Calculated properties

At the SevenNet-0 (machine-learned potential) level, CuGeAsS(11-20) [No. 160] (5.7 Å thick layer) shows a surface energy of 0.34 J/m2.

According to LDA+U, bismuth on the zirconium site (Bi_Zr) in zirconium vanadate [No. 205] (1/4 substitution) (remark: doubtful) has a net spin moment of the cell of 0.000 μB and a largest spin moment on one atom of 0.000 μB.

At the DFT-HSE06 level, HfAg3S4 [No. 215] shows a density of states within about 0.4 eV of the Fermi level of 0.602 states/eV per atom.

At the SOGGA level, a neutral uranium vacancy (V_U) in U2W [No. 139] (W-rich case, periodic cell with 27 atoms) (remark: doubtful: it includes the strain energy of another functional's geometry) shows a formation energy of 2.76 eV.

According to DD-RSH-CAM, zirconium on the magnesium site (Zr_Mg) in chalcopyrite magnesium silicon phosphide [No. 122] (1/10 substitution) has a calculated widest gap near the Fermi level of 1.226 eV, a calculated gap between filled and empty levels of 0.426 eV, a net spin moment of the cell of 1.998 μB and a largest spin moment on one atom of 0.939 μB. In experiments on undoped MgSiP2 (chalcopyrite, I-42d), the band gap is 2.34 eV (UV-vis-NIR transmittance).

According to DFT-r2SCAN, K3MoSe4 [No. 217] has a volume of 31.7 Å³/atom.

At the DFT-r2SCAN level, a (100) surface slab of LaPdGaAl2 (film thickness ca. 9 Å, Miller indices {100} in the underlying tetragonal lattice, Tl substitution at the outermost Al positions) shows a calculated band gap of 0.00 eV.

At the DFT-HSE06 level, YRhAu2(100) [No. 119] (8.3 Å thick layer) (remark: doubtful: the gap is so narrow that the bands may be crossed or inverted) shows a calculated band gap of 0.06 eV.

According to r2SCAN+D3(BJ), a two-dimensional crystal of V2Pt3Se5Te5 [No. 8] (1-layer) has a density of states within about 0.2 eV of the Fermi level of 0.238 states/eV per atom, a spin polarisation near the Fermi level of 20.97 % and a largest spin moment on one atom of 1.393 μB.

According to DFT-r2SCAN, Al substituting for Si in LaAuZn2Si [C2] (1 in 5) has a substitution energy of 0.29 eV.

At the DFT-PBEsol level, a neutral bromine-on-chlorine antisite defect (Br_Cl) in Cs4HClBr2 [No. 10] (32-atom supercell, referenced to the pure elements) shows a formation energy of 0.30 eV.

At the DFT-r2SCAN level, a (001) surface slab of TaPd2 (thickness t ≈ 12 Å) (remark: doubtful) shows a density of states within about 0.2 eV of the Fermi level of 0.654 states/eV per atom.

At the DFT-PBEsol level, IrCoPbO6 [No. 162] shows a formation energy of -0.91 eV/atom.

At the r2SCAN+D4 level, arsenic on the selenium site (As_Se) in ordered InTe0.5Se0.5 [No. 8] (1/9 substitution) (remark: doubtful) shows a net spin moment of the cell of 0.500 μB and a largest spin moment on one atom of 0.123 μB.

According to rMS-RPBEl, hafnium on the titanium site (Hf_Ti) in Ti6Pt7Al16 [No. 225] (1/6 substitution) has a density of states within about 0.4 eV of the Fermi level of 0.294 states/eV per atom.

According to MS0, B substituting for Zn in kesterite Cu2ZnGeTe4 (1 in 5) (remark: doubtful: it includes the strain energy of another functional's geometry) has a substitution energy of 2.37 eV.